First-principles data

Compound, Symmetry, experimental value, Method, Result
P4Pd2Sr3, C2/m, -, DFT-r2SCAN, Sr 4d projected DOS at the Fermi level (states/eV per Sr atom) 0.23; Pd 4d projected DOS at the Fermi level (states/eV per Pd atom) 0.30; P 3p projected DOS at the Fermi level (states/eV per P atom) 0.41
La3N3O2Si, Fmm2, -, DFT-r2SCAN, C44 87.1 GPa; C55 62.6 GPa; C66 87.8 GPa
gallium(III) sulfide, C2/m, "Ga2S3 (Cc): band gap = 2.8 eV; Ga2S3 (monoclinic, Cc): band gap = 3.05 eV (single crystal, 300 K, thermoreflectance)", DFT-HSE06, calculated smallest valence-to-conduction band separation at the same k-point 2.50 eV; calculated Eg (with SOC) 2.33 eV
Ge3LaMn, I4mm, -, DFT-r2SCAN, DOS(EF) 0.46 per eV per atom
InRh2SbTa2, I-42d, -, r2SCAN shifted to the HSE06 gap, calculated offset of the absorption onset above the band gap 0.27 eV; direct absorption edge (α = 10 μm⁻¹) 2.11 eV; direct absorption coefficient at 589 nm 9.7 per μm; theoretical maximum power conversion efficiency of a 0.5 μm thick solar cell from direct absorption 26.3 %
FeH2Li2O10P2V, P-1, -, r2SCAN+U, iron 3d occupation number per atom 5.6; VBM-referenced center of mass of the occupied Fe 3d partial DOS -7.04 eV; vanadium 3d occupation number per atom 3.1; VBM-referenced center of mass of the occupied V 3d partial DOS -2.15 eV; hydrogen 1s occupation number per atom 0.3; VBM-referenced center of mass of the occupied H 1s partial DOS -7.07 eV
AlCa3Mg2, P4/mmm, -, DFT-r2SCAN, small-sphere absorption in water over the 400–700 nm range 29 μm²/μm³; small-sphere absorption in water over the 700–1350 nm range 7.4 μm²/μm³
NaFePO4, Pnma, -, r2SCAN+U, conduction-band density-of-states effective mass 1.0 mₑ; NC (300 K) 2.6e+19 cm⁻³; ΔE to next CB (same spin) 0.17 eV; density of states effective mass of holes 27 mₑ; 300 K effective density of valence-band states NV 3.4e+21 cm⁻³; splitting between the top valence band and the next same-spin band 0.00 eV
NbSeTe, P3m1, -, r2SCAN+rVV10, real part of the dielectric function at 633 nm 3.0; imaginary part of the dielectric function at 633 nm 7.1
In6IrSr, P4/mmm, -, DFT-r2SCAN, Sr-site Vzz 4.41 ×10²¹ V/m²; η of the EFG at Sr 0.00; magnitude of e²qQ/h at the Sr site 32.5 MHz; highest Sr NQR frequency 5.42 MHz
zinc silicate, Pbca, -, DFT-r2SCAN, zinc 3d occupation number per atom 9.9; VBM-referenced center of mass of the occupied Zn 3d partial DOS -4.08 eV; silicon 3p occupation number per atom 0.9; VBM-referenced center of mass of the occupied Si 3p partial DOS -4.29 eV; oxygen 2p occupation number per atom 5.3; VBM-referenced center of mass of the occupied O 2p partial DOS -2.81 eV
PdWZr2, P4/mmm, -, DFT-r2SCAN, density of states at the Fermi level with spin-orbit coupling 0.63 per eV per atom
S6Sr2UY, P21/c, -, r2SCAN+rVV10, volume 25.6 Å^3/atom
Ba6CeO8, Fm-3m, -, DFT-r2SCAN, Ba-site Vzz 13.6 ×10²¹ V/m²; η of the EFG at Ba 0.75; magnitude of e²qQ/h at the Ba site 77.9 MHz; highest Ba NQR frequency 42.5 MHz; Ce-site Vzz 0.00 ×10²¹ V/m²
NiMnPdS4, Imma, -, DFT-r2SCAN, net magnetization 0.34 μB/atom
ScWB3, Cmcm, -, DFT-r2SCAN, reflectance (λ = 450 nm) 47 %; reflectance (λ = 550 nm) 54 %; reflectance (λ = 633 nm) 52 %; reflectance (λ = 650 nm) 53 %
CaMgIn2, Fm-3m, -, DFT-r2SCAN, shortest Ca–In distance 3.20 Å; shortest Mg–In distance 3.20 Å
C10H8N2S, P-1, -, r2SCAN+rVV10, E(VB) − E(VB−1) 0.16 eV
Ca2PuSe4Sr, P2/m, -, r2SCAN+rVV10, Bader partial charge averaged over Sr sites 1.46 e; Bader partial charge averaged over Ca sites 1.48 e; Bader partial charge averaged over Pu sites 1.48 e; Bader partial charge averaged over Se sites -1.48 e
As4Rh4Ti2Zr, Pm, -, DFT-r2SCAN, arsenic 4s occupation number per atom 1.6; band center ε_4s − EF of occupied As states -12.17 eV; arsenic 4p occupation number per atom 3.6; band center ε_4p − EF of occupied As states -4.40 eV
Ag2Mg9Sr, I41/amd, -, DFT-r2SCAN, reflectance (λ = 450 nm) 77 %; reflectance (λ = 550 nm) 75 %; reflectance (λ = 633 nm) 77 %; reflectance (λ = 650 nm) 77 %
B4CoY, Pbam, -, DFT-r2SCAN, slope of ln(magnetic moment) vs. ln(volume) 4.03; K 197 GPa
PdSnYb, Pnma, -, DFT-r2SCAN, CIELAB lightness 75; a* coordinate in CIELAB color space 4; CIELAB b* 0.00; CIELAB chroma C* 4
CaLi4P2, R-3m, -, r2SCAN + SOC, spin-orbit-induced spin splitting in the valence band 0.00 meV; VB spin-splitting coefficient α 0.00 eV Å; conduction band spin-splitting energy 0.00 meV; SOC-induced spin-splitting parameter α (conduction band) 0.00 eV Å